Compound  Symmetry  Case  Functional  Result  lab value
CuCNTe  R3m  -  DFT-PBEsol  theoretical Eg^dir 1.562 eV  -
ScSb3Se6  No. 160  -  GW (G0W0@PBEsol)  theoretical Eg^dir 0.566 eV  -
RbLi2As  R3m  -  DFT-HSE06  theoretical Eg^dir 0.836 eV  -
LaInS2  No. 166  -  HSE03  theoretical Eg^dir 2.547 eV; orientationally averaged effective hole mass (harmonic average) 0.352 m_0  -
In3Al3Sb2As4  P3m1  at 1 GPa  MS0  theoretical Eg^dir 0.585 eV  -
LaGaOSe2  No. 29  -  r2SCAN+D3(BJ)-ATM  theoretical Eg^dir 2.068 eV  -
TeO3  R-3c  +1.2% biaxial strain in the (0001) plane  MN12-SX  theoretical Eg^dir 3.180 eV  -
InAl3AsSb3  No. 8  +2% biaxial strain in the (001) plane  DFT-HSE06  theoretical Eg^dir 0.875 eV; strain energy per atom 7.177 meV atom⁻¹; average of the two in-plane principal stresses (tension taken as positive) 1.952 GPa  -
pyrite-type SiN2  -  +1.5% uniaxial strain along [110]  mTASK  theoretical Eg^dir 7.053 eV  -
ordered Sc0.75Al0.25N  No. 65  -1% biaxial strain in the (001) plane  DFT-HSE06  theoretical Eg^dir 1.236 eV  -
coesite (silicon dioxide)  No. 15  -  rev-vdW-DF2  theoretical Eg^dir 5.957 eV  SiO2 (P42/mnm): optical gap = 8.75 eV (single crystal, 290 K, optical absorption threshold)
bridgmanite (magnesium metasilicate)  No. 62  -  DFT-HSE06  theoretical Eg^dir 8.132 eV  MgSiO3 (enstatite, Pbca): band gap = 8.8 eV (300 K, normal-incidence specular reflectance)
KGeTaO5  C2/c  -  DFT-HSE06  theoretical Eg^dir 5.089 eV  -
Pb3Mg2S3Se2  No. 160  -  DFT-PBEsol  theoretical Eg^dir 0.710 eV  -
CsCl-type barium telluride  -  -  WC  theoretical Eg^dir 0.876 eV  -
ordered Ga0.75Al0.25N  No. 121  -1.5% uniaxial strain along [001]  B1WC  theoretical Eg^dir 3.520 eV  Ga0.75Al0.25N (alloy, P63mc): band gap = 3.95 eV (film, 106 nm, 300 K, spectroscopic ellipsometry)
CdAlSbSe  R3m  -1% biaxial strain in the (0001) plane  CAM-B3LYP  theoretical Eg^dir 3.667 eV; strain energy per atom 2.096 meV atom⁻¹; average of the two in-plane principal stresses (tension taken as positive) -1.174 GPa  -
HgCdC4N4S4  No. 82  +3% uniaxial strain along [100], other dimensions held  TASK  theoretical Eg^dir 3.275 eV  unstrained HgCdC4N4S4 (I-4): band gap = 3.27 eV
lanthanum ditelluride  No. 12  +1.5% uniaxial strain along [100], other dimensions held  RS-DDH  theoretical Eg^dir 1.389 eV  -
LuZnPO  No. 166  -2.4% uniaxial strain along [1-100], other dimensions held  DFT-HSE06  theoretical Eg^dir 1.690 eV  -
LiLaNI  No. 160  -  DFT-HSE06  theoretical Eg^dir 3.161 eV; orientationally averaged effective hole mass (harmonic average) 1.108 m_0  -
ordered MgSe0.5Te0.5  No. 160  -3.6% biaxial strain in the (0001) plane, other dimensions held  DFT-HSE06  theoretical Eg^dir 2.641 eV; strain energy per atom 25.71 meV atom⁻¹; average of the two in-plane principal stresses (tension taken as positive) -4.080 GPa  -
Bi4O7  No. 2  -2% biaxial strain in the (001) plane  GW (G0W0@r2SCAN)  theoretical Eg^dir 2.546 eV  unstrained Bi4O7 (P-1): band gap = 1.82 eV (powder, UV-vis diffuse reflectance)
CsAgTe  No. 129  -  TPSSh  theoretical Eg^dir 1.754 eV  -